Simulation summary

Formula; Space group; Case; Method; Remark; Result; measured
Y4Zr3O12(1-20) slab; P-1; -; DFT-r2SCAN; -; surface energy 1.10 J/m²; -
Mg4VO5; I4/mmm; temperature: 300; r2SCAN+U; without scattering by spins; "lattice thermal conductivity in its best direction at 300 K by the Boltzmann equation in r2SCAN+U 35.91 W/(m K); mean lattice thermal conductivity with one isotope of each element at 300 K by the Boltzmann equation in r2SCAN+U 33.50 W/(m K); lattice thermal conductivity along a at 300 K by the Boltzmann equation in r2SCAN+U 35.91 W/(m K); lattice thermal conductivity along b at 300 K by the Boltzmann equation in r2SCAN+U 35.91 W/(m K); lattice thermal conductivity along c at 300 K by the Boltzmann equation in r2SCAN+U 23.38 W/(m K)"; -
CuPd4O5; Ama2; -; r2SCAN+U; -; "largest atomic moment 0.63 μB; magnetisation 0.00 T; size of the spin polarisation at Fermi level 0.00 %; lead of parallel spins over the best other order -12 meV per magnetic atom"; -
CuCdAlTe3; Cm; -; Boltzmann equation in r2SCAN+rVV10; -; "share of the lattice thermal conductivity that is tunnelling between modes at 300 K by the Boltzmann equation in r2SCAN 0.98 %; ratio of the lattice thermal conductivity in r2SCAN with dispersion forces at 300 K in the best direction to that in the worst 1.3; lattice thermal conductivity in r2SCAN with dispersion forces at 300 K in the worst direction 5.00 W/(m K); mean width of the phonons, as a share of their frequency, in r2SCAN with dispersion forces at 300 K 1.5 %; mean lattice thermal conductivity at 300 K by the Boltzmann equation in r2SCAN 5.54 W/(m K)"; -
Ti5Ni4CuGaGe4; R3m; temperature: 300; Boltzmann equation in PET-MAD, on a structure that the potential relaxed and DFT didn't; -; "mean lattice thermal conductivity at 300 K by the Boltzmann equation in a learned potential 12.94 W/(m K); lattice thermal conductivity in its best direction at 300 K by the Boltzmann equation in a learned potential 14.36 W/(m K); lattice thermal conductivity in its worst direction at 300 K by the Boltzmann equation in a learned potential 10.11 W/(m K); ratio of the best direction's lattice thermal conductivity to the worst's at 300 K by the Boltzmann equation in a learned potential 1.42; mean lattice thermal conductivity with one isotope of each element at 300 K by the Boltzmann equation in a learned potential 13.65 W/(m K); mean width of the phonons, as a share of their frequency, at 300 K by the Boltzmann equation in a learned potential 0.51 %"; -
Nb2NiSe6; P-3m1; -; r2SCAN+rVV10; -; formation energy -0.78 eV per atom; -
Ba4AgHgGeAs(112) slab; P4/mmm; -; r2SCAN+rVV10; -; work function 2.73 eV; -
ZnSnP2; I-42d; temperature: 300; Boltzmann equation in PET-MAD, on a structure that the potential relaxed and DFT didn't; -; "mean lattice thermal conductivity at 300 K by the Boltzmann equation in a learned potential 35.23 W/(m K); lattice thermal conductivity in its best direction at 300 K by the Boltzmann equation in a learned potential 35.38 W/(m K); lattice thermal conductivity in its worst direction at 300 K by the Boltzmann equation in a learned potential 34.93 W/(m K); ratio of the best direction's lattice thermal conductivity to the worst's at 300 K by the Boltzmann equation in a learned potential 1.01; mean lattice thermal conductivity with one isotope of each element at 300 K by the Boltzmann equation in a learned potential 40.35 W/(m K); mean width of the phonons, as a share of their frequency, at 300 K by the Boltzmann equation in a learned potential 0.43 %"; thermal conductivity = 4.2 W/(m K) (polycrystal, 300 K, flash thermal diffusivity)